Computed values

According to r²SCAN+U, BiCrO$_{3}$ (bismuth chromite) (space group Cmcm, orthorhombic) has a maximum local magnetic moment of 2.45 μB, a J$_{s}$ of 0.00 T and an energy gain of the FM state over the most stable alternative spin configuration of -1 meV per magnetic atom. Experimentally, BiCrO3 (C2/c) has a saturation moment per atom of 0.01 μB (in a saturating field, approximate weak net moment of antiferromagnet, below 120 K). Experimentally, BiCrO3 (monoclinic distorted perovskite, C2/c) has an ordered moment of 2.55 μB (powder, for Cr, neutron diffraction).
According to r²SCAN linear response, K$_{2}$MnCl$_{5}$ (space group P4/mmm, tetragonal) has a linear-response magnon bandwidth W of 38 meV, a Curie-Weiss temperature from linear response of -262 K and a spin-wave speed c from linear-response exchange parameters of 27.9 km s⁻¹.
According to PBE, Os3Rh (space group Pm-3m) has a cell volume per atom of 14.2 A^3/atom.
According to r²SCAN+D4, ZrTiTe (space group P4/nmm, tetragonal) has a magnetic moment per atom of 0.00 μ_B/atom.
According to PBE, DyAu8In (space group P4/m) (remark: 4f moments left out) has a magnetic moment per atom of 0.00 μ_B/atom.
At the PBE level, W$_{3}$Si$_{4}$N$_{9}$ (space group P$\bar{6}$m2, hexagonal) shows a calculated band-gap energy of 0.00 eV.
According to r2SCAN, CsMgNpSe$_{2}$S (space group Cmcm, orthorhombic) has a density of 5.08 g/cm^3 and an atomisation energy per atom of 4.22 eV atom⁻¹.
At the r2SCAN level, ZnThN$_{2}$ (space group P4/nmm, tetragonal) shows a formation energy of -0.89 eV atom⁻¹.
At the PBE level, Cs4Sn9 (space group I4mm) (no spin) shows a formation energy of -0.27 eV atom⁻¹.
According to r2SCAN, double perovskite Sr$_{2}$CuIrO$_{6}$ has a cell volume per atom of 12.2 A^3/atom.
According to r2SCAN, Rb$_{4}$Ge$_{9}$ (space group I4mm, tetragonal) has a cell volume per atom of 33.7 A^3/atom.
According to r²SCAN+D4, CuF$_{2}$ (cupric fluoride) (space group Pna2$_{1}$, orthorhombic) has a density of 5.01 g/cm^3 and a formation energy ΔE$_{cp}$ relative to the most competing phases of 12 meV per atom. In the lab, CuF2 (P21/c) shows a density of 4.85 g/cm³.
According to r2SCAN, Zn$_{2}$MnPCl$_{3}$ (space group Pmm2, orthorhombic) has a maximum local magnetic moment of 3.58 μB, a J$_{s}$ of 0.00 T and an energy gain of the FM state over the most stable alternative spin configuration of -413 meV per magnetic atom.
At the r2SCAN level, SrNiZn (space group C2/m) shows a formation energy of -0.14 eV atom⁻¹.
According to r2SCAN, EuCdO$_{2}$ (space group R$\bar{3}$m, rhombohedral) (remark: the magnetic order is undecided) has a magnetic moment per atom of 1.72 μ_B/atom.
At the r2SCAN level, Fe$_{2}$CoRuSb$_{8}$ (space group P2/m, monoclinic) shows a cell volume per atom of 20.7 A^3/atom.